formula & symmetry & case & functional & remark & result & measured \\
\hline
Hg2CdTe3 & R3m & - & HSE & - & theoretical band gap 0.4 eV & - \\
SiO2 & I4132 & - & r²SCAN & - & volume 26 Å³/atom & SiO2 (P3221): volume 13.03 Å³/atom (diffraction) \\
Mn2NiBe & P4/mmm & - & r2SCAN+rVV10 & - & density 6.58 g/cm³; cohesive energy 4.11 eV/atom; states at Fermi level 0.45 per eV per atom & - \\
LaMnO3 & Pnma & - & r2SCAN+U & - & density 6.61 g/cm³; energy above competing phases -35 meV/atom; states at Fermi level 0.09 per eV per atom & density 6.57 g/cm³ \\
CrCo & P4/mmm & - & GGA-PBE & - & shear modulus 143 GPa; Young's modulus 362 GPa & - \\
Li$_{2}$Ni$_{3}$PdGe$_{2}$ & R3m & - & r²SCAN & - & density 7.79 g/cm³; cohesive energy 3.99 eV/atom; states at Fermi level 0.56 per eV per atom & - \\
SrH$_{2}$ & Fm$\bar{3}$m & gap: HSE06, wavelength: 589, thickness: 500 & r2SCAN with independent particles and HSE06's gap, where absorption reaches 1 per μm & by direct transitions alone, 2.26 eV above the indirect gap & photon energy at which absorption reaches 1 per μm 4.05 eV & - \\
Pt2AgCd7 & R-3m & - & r²SCAN & - & formation energy -0.2 eV/atom & - \\
PdCl$_{2}$ & P$\bar{1}$ & - & r2SCAN+rVV10 & - & volume 22 Å³/atom & PdCl2 (Pnnm): volume 23.33 Å³/atom (diffraction) \\
MnInCl3 & Pm-3m & - & r²SCAN & - & net magnetic moment 0.0 μB/atom & - \\
CaLaAg & Pnma & - & r²SCAN & - & density 5.24 g/cm³; energy above competing phases 60 meV/atom; cohesive energy 3.11 eV/atom; states at Fermi level 0.67 per eV per atom & - \\
Gd$_{3}$Rh$_{2}$IrSn$_{3}$ & P$\bar{6}$2m & - & r²SCAN & - & largest atomic moment 7.11 μB; magnetisation 1.33 T; size of the spin polarisation at Fermi level 15 %; lead of parallel spins over the best other order 10 meV per magnetic atom & - \\
CaGd2TlN & P4/mmm & - & r²SCAN & - & formation energy -1.0 eV/atom & - \\
ordered ZrBr$_{1.5}$Cl$_{0.5}$ & Pm & - & DD-r2SCANH with spin-orbit coupling & - & theoretical band gap 0.5 eV & - \\
ReO$_{2}$Cl$_{2}$ & I4/mmm & - & r2SCAN+rVV10 & - & net magnetic moment 0.0 μB/atom & - \\
KAu3Ga2 & P6/mmm & - & r²SCAN & - & volume 21 Å³/atom & - \\
ScCrFeSi$_{2}$ & P4/nmm & - & r²SCAN & - & density 4.72 g/cm³; energy above competing phases 54 meV/atom; cohesive energy 4.77 eV/atom; states at Fermi level 0.47 per eV per atom & - \\
K$_{3}$AuGe$_{4}$ & Pmmn & - & r²SCAN & - & net magnetic moment 0.0 μB/atom & - \\
Ca$_{2}$Ir$_{2}$Al & C2/c & NM calculation & r²SCAN & - & formation energy -0.7 eV/atom & - \\
Ti3CrC4 & Pm-3m & - & r²SCAN & - & volume 10 Å³/atom & - \\
Ta$_{3}$Mo$_{2}$C$_{4}$ & R$\bar{3}$m & - & r²SCAN & - & density 12.49 g/cm³; energy above competing phases 17 meV/atom; cohesive energy 7.77 eV/atom; states at Fermi level 0.37 per eV per atom & - \\
Mg3Ti2O7 & P-1 & - & HSEsol & - & theoretical least direct gap 5.02 eV; density 3.56 g/cm³; energy above competing phases 64 meV/atom & - \\
Li$_{5}$SiN$_{3}$ & Imm2 & - & r²SCAN & - & net magnetic moment 0.0 μB/atom & - \\
TlCdCl$_{3}$ & Pm$\bar{3}$m & - & r²SCAN & - & density 5.05 g/cm³; energy above competing phases 47 meV/atom; cohesive energy 2.70 eV/atom & TlCdCl3 (phase not stated): density 5.31 g/cm³ \\
K2NaRhF6 & Fm-3m & - & r²SCAN & - & formation energy -2.6 eV/atom & - \\
SrLuMgInSe5 & Cmc21 & - & r2SCAN+rVV10 & - & density 5.90 g/cm³; energy above competing phases 40 meV/atom; cohesive energy 4.34 eV/atom & - \\
huntite-type LaSc$_{3}$(BO$_{3}$)$_{4}$ & - & - & PET-MAD corrected by r2SCAN & - & mean linear thermal expansion from 300 K to 1200 K in dynamics under a potential corrected by DFT 6.9 10⁻⁶/K; size of the mean linear thermal expansion from 300 to 1200 K 6.9 10⁻⁶/K; largest less least expansion among the cell's axes, from 300 K to 1200 K, in dynamics under a potential corrected by DFT 11.0 10⁻⁶/K & - \\
CePtP & P6$_{3}$/mmc & - & r²SCAN & - & largest atomic moment 0.95 μB; magnetisation 0.19 T; size of the spin polarisation at Fermi level 68 %; lead of parallel spins over the best other order 1 meV per magnetic atom & - \\
ordered Ta$_{0.5}$Nb$_{0.5}$Co$_{2}$In & P4/mmm & - & r²SCAN & - & density 10.30 g/cm³; energy above competing phases 37 meV/atom; cohesive energy 4.86 eV/atom; states at Fermi level 0.28 per eV per atom & - \\
Sr6Ni3N & P-3m1 & - & r²SCAN & - & formation energy -0.2 eV/atom & - \\
Mn2Ag15O3 & Cm & - & r²SCAN & - & largest atomic moment 3.43 μB; magnetisation 0.00 T; size of the spin polarisation at Fermi level 0.0 %; lead of parallel spins over the best other order -82 meV per magnetic atom & - \\
Pb2MnWO6 (lead manganese tungsten oxide) & #146 & - & r2SCAN+U & - & largest atomic moment 4.17 μB; magnetisation 0.00 T; lead of parallel spins over the best other order -5 meV per magnetic atom & - \\